How well do first-principles methods describe Fe3B7O13Cl (R3c)?

Néel temperature. Calculations give 8.6 K with r2SCAN+U. Measurements give 11.5 K.

Volume. Calculations give 9.45 Å³/atom with r2SCAN+U. In the lab it is 9.41 Å³/atom (diffraction).

Density. Calculations give 3.56 g/cm³ with r2SCAN+U. In the lab it is 3.44 g/cm³ (congolite, X-ray) and 3.576 g/cm³ (trigonal boracite, 298 K, from X-ray cell, X-ray diffraction).

Lattice constant c. Calculations give 21 Å with r2SCAN. In the lab it is 21.065 Å (congolite).

Lattice constant a. Calculations give 8.624 Å with r2SCAN. Measurements give 8.623 Å (trigonal boracite, 298 K, X-ray diffraction) and 8.612 Å (congolite).